compound  symmetry  system  method  remark  result  experiment
HfTaVSi6  P2  -  MACE-MPA-0 (machine-learned potential)  without LO-TO splitting  ω_max(Γ) 385 1/cm  -
SnSiO4  Pmn21  -0.5% (001) biaxial strain  HSE06@PBE  -  computed bandgap energy 3.61 eV  -
PtSTe  P-6m2  at the lattice parameters of TaSTe  PBE+D3(BJ)  -  DOS within ~0.2 eV of EF 0.623 states/eV per atom  -
chalcopyrite CuGaSe2  -  -  SevenNet-0 (machine-learned potential)  -  average volume per atom 22.6 Å^3/atom  volume 21.76 Å³/atom (293 K, diffraction)
CeAsO4  I41/a  -  DFT-PBEsol  -  ΔEf -2.34 eV per atom  -
stannite Cu2MnSnS4  -  -  DFT-PBEsol  -  DOS within ~0.2 eV of EF 0.154 states/eV per atom; DOS spin polarization near EF 21.44 %; largest atomic spin magnetic moment 3.894 Bohr magnetons  ordered moment 4.28 μB (single crystal, for Mn, 2 K, single-crystal neutron diffraction)
Pb2ZnH6  I4/mmm  -  WC  -  DOS at EF 0.138 states/eV per atom  -
CdHgSSe  Pmm2  +1.2% biaxial strain in the (001) plane  vdW-DF-cx  doubtful: the gap is so narrow that the bands may be crossed or inverted  computed bandgap energy 0.05 eV  -
BiVO3  R3m  -  DFT-HSE06  -  computed bandgap energy 0.00 eV  -
HfTi2Ta2N5  R3m  -  MACE-MPA-0 (machine-learned potential)  -  K0 278 GPa  -
R8 Si  R-3  (0001) biaxial strain, ε∥ = +2%, ε⊥ = 0  DFT-r2SCAN  without LO-TO splitting  ω_max(Γ) 448 1/cm  unstrained Si (Fd-3m): highest zone-centre phonon 521 cm⁻¹ (at room temperature, by Raman spectroscopy)
W2S3Te  Imm2  -  PBE+D3(BJ)  -  maximum first-shell bond length around tungsten 2.718 Å  -
WSSe  P-3m1  +1.5% uniaxial strain along [11-20]  MS2  -  computed Eg (direct) 1.677 eV  WSSe (alloy, P63/mmc): optical gap 1.77 eV (1 layer, micro-photoluminescence peak)
Y2CoAl8  P4/mmm  -  SevenNet-0 (machine-learned potential)  -  K0 79 GPa  -
In4PAs3  Cm  -  SevenNet-l3i5 (machine-learned potential)  -  ΔEf -0.24 eV per atom  -
InGa2P3  P3m1  -  PET-OMat-S+D3(BJ) (machine-learned potential)  -  average volume per atom 21.9 Å^3/atom  -
NiCo3Si8  Cmmm  -  DFT-PBEsol  -  ΔEf -0.58 eV per atom  -
In3ScAl2N6  P31m  -2.4% uniaxial deformation along [11-20], cell otherwise fixed  AM05  -  harmonic mean of the directional hole effective masses 0.523 m_0; strain energy per atom 5.806 meV per atom; uniaxial stress (tension positive) -5.788 GPa  -
FeCoNi2  R-3m  -1% (0001) biaxial strain  SevenNet-l3i5 (machine-learned potential)  -  strain energy per atom 2.224 meV per atom; ⟨σ∥⟩ (tension positive) -3.397 GPa  -
TiS2  Fm-3m  at the lattice parameters of ZrS2  DFT-PBEsol  doubtful  DOS within ~0.2 eV of EF 0.983 states/eV per atom  -
Sn2WMoSe8  Imm2  ε_[001] = -1.2%, uniaxial  r2SCAN+rVV10  -  DOS within ~0.4 eV of EF 0.196 states/eV per atom; strain energy per atom 1.442 meV per atom; uniaxial stress (tension positive) -1.495 GPa  -
AlSc2N3  Immm  at 6 GPa  TPSS  -  computed bandgap energy 0.55 eV  -
YLuTa2O8  C2  -  DFT-PBEsol  -  computed bandgap energy 4.02 eV  -
Sn2Ge5Se7  C2/m  -  DFT-PBEsol  -  average volume per atom 22.9 Å^3/atom  -